Simulation summary

- monoclinic FeAsO₄ in P2₁/c, No. 14: HSEsol (remark: not the ground state) calculated largest eigenvalue gap in the neighborhood of the Fermi level 3.671 eV, calculated E_LUMO − E_HOMO 3.671 eV, largest single-site spin moment (m_max) 4.084 μ_B [experiment: ordered moment = 4.01 μB (for Fe, 4.2 K, time-of-flight neutron powder diffraction)]
- BaLa₂ZnS₅ (barium lanthanum zinc sulfide) in I4/mcm, No. 140, indium incorporated on the zinc sublattice, substituted fraction x = 1/4: optB86b-vdW calculated largest eigenvalue gap in the neighborhood of the Fermi level 1.376 eV, calculated E_LUMO − E_HOMO 0.000 eV
- Sc₃Ga₃Al₂N₈ (scandium gallium aluminum nitride) in C2/m, No. 12, arsenic incorporated on the nitrogen sublattice (site 2 of 5), substituted fraction x = 1/24: LC-ωPBE calculated largest eigenvalue gap in the neighborhood of the Fermi level 7.393 eV, calculated E_LUMO − E_HOMO 7.393 eV
- Tl5Te2Br in I4/mcm, Cl substituting for Br, 1 in 4: GW (G₀W₀@r2SCAN) calculated largest eigenvalue gap in the neighborhood of the Fermi level 0.479 eV, calculated E_LUMO − E_HOMO 0.479 eV
- Ag2Ga2SeTe3 in C2, Sb substituting for Te (site 2 of 2), 1 in 12: DD-r2SCANH calculated largest eigenvalue gap in the neighborhood of the Fermi level 0.509 eV, calculated E_LUMO − E_HOMO 0.441 eV, net μ_spin per cell 0.999 μ_B, largest single-site spin moment (m_max) 0.378 μ_B
- CaCoS₂O₈ in C2/m, No. 12, neutral hydrogen interstitial, calculated in a cell of 36 atoms: vdW-DF2 calculated largest eigenvalue gap in the neighborhood of the Fermi level 1.270 eV, calculated E_LUMO − E_HOMO 0.000 eV
- spinel Mg₂SiO₄: AM05 calculated largest eigenvalue gap in the neighborhood of the Fermi level 5.106 eV, calculated E_LUMO − E_HOMO 5.106 eV [experiment: Mg2SiO4 (forsterite, Pnma): band gap = 7.8 eV]
- K₂ZrF₆ (potassium zirconium fluoride) in C2/c, No. 15, neutral zirconium monovacancy, calculated in a cell of 54 atoms: RS-DDH calculated largest eigenvalue gap in the neighborhood of the Fermi level 7.159 eV, calculated E_LUMO − E_HOMO 7.159 eV